Simulation summary

Task: estimate the SevenNet-l3i5 (machine-learned potential) result for indium antimonate in C2/m.
Answer: mean atomic volume 15 A^3/atom

Q: What does B3PW91 give for CuInSSe in I212121?
A: The mean atomic volume is 23 A^3/atom.

Task: estimate the Tersoff (force field) result for 4H-silicon carbide (at 2.5 GPa).
Answer: mean atomic volume 10 A^3/atom
In the lab, SiC (R3m) at ambient pressure shows a volume of 10.33 Å³/atom (diffraction).

Task: estimate the MACE-MPA-0 (machine-learned potential) result for SnTiS2Se2 in C2.
Answer: mean atomic volume 31 A^3/atom

Task: estimate the r2SCAN+D3(BJ)-ATM result for intermetallic CaPtZnAl2 in I4mm.
Answer: mean atomic volume 19 A^3/atom

Task: estimate the SevenNet-0 (machine-learned potential) result for intermetallic MnPtNi2 in C2/m.
Answer: mean atomic volume 13 A^3/atom

Task: estimate the SevenNet-0 (machine-learned potential) result for PbGe2Te3 in Cm (-1% (001) biaxial strain).
Answer: mean atomic volume 31 A^3/atom

Task: estimate the LDA result for CdI2-type vanadium diiodide in P-3m1 (uniaxial strain ∥ [1-100]: +1.5%).
Answer: mean atomic volume 30 A^3/atom

Q: What does r2SCAN+D3(BJ) give for InBiSe2Te in Cm?
A: The mean atomic volume is 29 A^3/atom.

Q: What does r²SCAN give for InGaP2 in R-3m?
A: The mean atomic volume is 23 A^3/atom.

Task: estimate the r2SCAN+SOC result for intermetallic Sr5Mg in P-6m2.
Answer: mean atomic volume 52 A^3/atom

Task: estimate the r²SCAN result for chalcopyrite AgGaSe2 in I-42d (at 6 GPa).
Answer: mean atomic volume 23 A^3/atom
Experiment gives AgGaSe2 (I-42d) at ambient pressure a volume of 24.26 Å³/atom (diffraction).

Task: estimate the PBEsol+U result for NdIrSi3 in I4mm.
Answer: mean atomic volume 17 A^3/atom

Task: estimate the GGA-PBEsol result for the calcium cadmium aluminum oxide CaCdAl8O14 in C2 (uniaxial strain ∥ [010]: -0.75%).
Answer: mean atomic volume 12 A^3/atom

Q: What does rev-vdW-DF2 give for Al3InP3Sb in P3m1?
A: The mean atomic volume is 24 A^3/atom.

Q: What does PBEsol+U give for Cu2MgSiO3Se in Cm?
A: The mean atomic volume is 14 A^3/atom.

Q: What does HSE06 give for intermetallic SrPt3Sn2 in P6/mmm?
A: The mean atomic volume is 21 A^3/atom.

Q: What does PET-MAD-S 1.6+D3(BJ) (machine-learned potential) give for In4BAsP2Sb2 in Cm?
A: The mean atomic volume is 26 A^3/atom.

Q: What does MS1 give for the barium zinc phosphide Ba2ZnP2 in Ibam?
A: The mean atomic volume is 29 A^3/atom.

Q: What does GGA-PBEsol give for In3AlP2Sb2 in Cm?
A: The mean atomic volume is 28 A^3/atom.

Task: estimate the GGA-PBEsol result for the hafnium tungsten boride HfWB2 in Amm2.
Answer: mean atomic volume 11 A^3/atom

Q: What does GGA-PBEsol give for intermetallic V5Mo in P4/mmm?
A: The mean atomic volume is 13 A^3/atom.

Task: estimate the HISS result for the zirconium selenide ZrSe in P4/nmm.
Answer: mean atomic volume 20 A^3/atom

Q: What does r2SCAN+rVV10 give for Zn4S3Se in R3m?
A: The mean atomic volume is 20 A^3/atom.

Q: What does r2SCAN+rVV10 give for LaLuV2O8 in I-4m2 (+0.5% biaxial strain in the (001) plane)?
A: The mean atomic volume is 14 A^3/atom.

Q: What does r²SCAN give for In5P2AsSb2 in R3m?
A: The mean atomic volume is 30 A^3/atom.

Task: estimate the MS0 result for kesterite-type CZGS.
Answer: mean atomic volume 19 A^3/atom

Q: What does PET-OMAD-S (machine-learned potential) give for TiSc2GeO7 in Cm?
A: The mean atomic volume is 13 A^3/atom.

Q: What does HSE06 give for intermetallic CrSn2 in P6222 (remark: not the ground state)?
A: The mean atomic volume is 23 A^3/atom.
Measurements on CrSn2 (Fddd) find a volume of 19.68 Å³/atom (diffraction).

Q: What does PET-OMat-S (machine-learned potential) give for Al2Ga4N3As3 in P-4m2?
A: The mean atomic volume is 17 A^3/atom.

Q: What does HSE06 give for the magnesium cobalt phosphide MgCo6P4 in P-6m2?
A: The mean atomic volume is 11 A^3/atom.
In the lab, it shows a volume of 11.62 Å³/atom (diffraction).

Q: What does TM give for the yttrium scandium aluminum nitride YSc2AlN4 in R3m?
A: The mean atomic volume is 11 A^3/atom.